Computed values

Within r²SCAN, chalcopyrite MgSiP2 [I-42d] is found to have a theoretical max. energy gap near E_F of 1.616 eV and a theoretical energy gap between occupied and unoccupied states of 1.616 eV. In experiments on it, the band gap is 2.34 eV (chalcopyrite, UV-vis-NIR transmittance). SrSnSeTe [Pmm2] was studied in HISS, where its theoretical max. energy gap near E_F equals 0.913 eV and its theoretical energy gap between occupied and unoccupied states equals 0.913 eV. Within MS-B86bl, triclinic Bi1 N1 O5 Sr1 [P1] is found to have a theoretical max. energy gap near E_F of 2.482 eV and a theoretical energy gap between occupied and unoccupied states of 2.482 eV. Cd at the Al position (Cd(Al)) (5-fold site) in orthorhombic Al2 O5 Si1 [Pnnm] (1 out of 8) was studied in HSE, where its theoretical max. energy gap near E_F equals 4.786 eV, its theoretical energy gap between occupied and unoccupied states equals 1.204 eV, its total spin magnetic moment of the cell equals 1 μ_B and its largest local spin magnetic moment μ_spin equals 0.248 μ_B. Experiment gives undoped Al2 O5 Si1 (andalusite, Pnnm) a band gap of 9.2 eV (300 K, normal-incidence specular reflectance). trigonal Ba1 Mg1 O8 Si2 Sr2 [P-3m1] was studied in HSE, where its theoretical max. energy gap near E_F equals 6.663 eV and its theoretical energy gap between occupied and unoccupied states equals 6.663 eV. K at the Sr position (K(Sr)) in monoclinic Al4 O7 Sr1 [C2/c] (1 out of 4) was studied in r2SCANh, where its theoretical max. energy gap near E_F equals 4.355 eV, its theoretical energy gap between occupied and unoccupied states equals 1.265 eV, its total spin magnetic moment of the cell equals 1 μ_B and its largest local spin magnetic moment μ_spin equals 0.485 μ_B. As measured, Al4 O7 Sr1 (C2/c) has an optical gap of 5.11 eV (powder, doped with 15% Dy3+, combustion synthesis, UV absorption). Within HSE, a neutral Ti vacancy (V(Ti)) in tetragonal Fr4 Se4 Ti1 [I-42m] (36-atom simulation cell) (remark: doubtful: the run may have ended in a false, metastable or unconverged electronic or spin state) is found to have a theoretical max. energy gap near E_F of 1.383 eV and a theoretical energy gap between occupied and unoccupied states of 0.000 eV. Pb substituting for Ga in GaAlB2As4 [Amm2] (1 in 4) was studied in HSE, where its theoretical max. energy gap near E_F equals 0.479 eV and its theoretical energy gap between occupied and unoccupied states equals 0.000 eV.